Calculated properties

When a two-dimensional structure of Ga3SSb3Se6Te2 is calculated with PBEsol, the calculated VBM–CBM gap is 0.2 eV. When the (100) face of stishovite (silica) (space group P4_2/mnm) (8.5 Å slab) is calculated with optB88-vdW, the calculated VBM–CBM gap is 4.4 eV. When bulk SiO2 (P42/mnm) is measured, the optical gap is 8.75 eV (single crystal, 290 K, optical absorption threshold). When C3Ge2Si3 (space group Fmm2) is calculated with HSE06@PBE, the calculated VBM–CBM gap is 1.1 eV. We ran PBEsol on GeSi5W3 (001) (space group C2) (6.6 Å slab) and found that its calculated VBM–CBM gap is 0.0 eV. We ran PBE on the sodium lithium niobium oxide NaLiNb2O6 (space group R3) and found that its calculated VBM–CBM gap is 4.0 eV. When the (100) surface of MgZnF4 (space group P-421m) (4.7 Å film) is calculated with HSE06@PBE, the calculated VBM–CBM gap is 7.1 eV. When the (100) face of zirconium titanium silicide ZrTiSi2 (space group Pmn2_1) (7.4 Å slab) is calculated with rev-vdW-DF2, the calculated VBM–CBM gap is 0.0 eV. We ran HSE06 on GeSnTe2 (110) (space group P4/mmm) (15.3 Å slab) (remark: doubtful: the step to a band edge, which was taken from another method's bands, may not hold here) and found that its calculated VBM–CBM gap is 0.3 eV.